- C4H9NO4S (Pc, No. 7): HSE03 computed band gap 5.15 eV
- S5Ta2 (C2/c, No. 15): evGW0@r2SCAN computed band gap 1.22 eV
- As4HgMg4Zn (P3m1, No. 156), uniaxial strain ε = -4.5% along [0001]: TASK computed band gap 0.90 eV
- BiLaO3 (P-3m1, No. 164), using the YBiO3 cell parameters: AM05 computed band gap 2.44 eV
- Mg2N3P (Cmc21, No. 36), uniaxial strain ε = +1.2% along [010]: mTASK computed band gap 5.86 eV; vs expt.: unstrained Mg2N3P (Cmc21): band gap 5.0 eV (powder, diffuse reflectance)
- Zr2Ti4GeAs2 (Amm2), at 4.5 GPa: WC computed band gap 0.00 eV
- H8Mn3O12P2 (P21/c, No. 14): PBEsol+DMFT (remark: not the ground state) computed band gap 5.43 eV
- AsCoNi (P4/nmm, No. 129): TPSS computed band gap 0.00 eV
- Br2HgPb2S2 (C2/m, No. 12), using the Pb2HgS2I2 cell parameters: HSE06 computed band gap 3.00 eV
- S4SbSr (P-1, No. 2): GW (G0W0@r2SCAN) computed band gap 1.81 eV
- Al2Ir2MnPdTi2 (P-4m2, No. 115), +2.4% biaxial strain parallel to (001), zero out-of-plane strain: r2SCAN computed band gap 0.00 eV
- fcc argon (Fm-3m, No. 225): HSE03 computed band gap 9.88 eV; vs expt.: band gap 14.2 eV (fcc)
- CuAsN2 (I-42d), on the lattice of CuPN2: LDA computed band gap 0.95 eV
- C26H18Se2 (P-1, No. 2), at p = 0.5 GPa: r2SCAN+D3(BJ) computed band gap 2.00 eV
- Cu2GaTe4Zn (I-4, No. 82): TM computed band gap 0.00 eV
- Fe2Ge3La2Si (P-1, No. 2): r2SCAN computed band gap 0.00 eV
- Al2Au2HfNi2Zr (P3m1, No. 156): HSE06 computed band gap 0.00 eV
- Al3BPSb3 (R3m, No. 160): LDA computed band gap 0.00 eV
- KLaNbO6Ti (F-43m, No. 216): PBEsol computed band gap 0.00 eV
- Mg3Pb3SSe5 (P3m1, No. 156): PBEsol computed band gap 0.44 eV
- MgNOY (Pca21, No. 29), using the MgLaNO cell parameters: HSE06 computed band gap 3.20 eV
- N5Ta2V3 (P-6m2, No. 187): LDA computed band gap 0.00 eV
- NiPV6 (P-3, No. 147): HISS computed band gap 0.00 eV
- hcp Al (P63/mmc): r2SCAN computed band gap 0.00 eV; vs expt.: Al (Fm-3m): band gap 0 eV (a metal, no gap)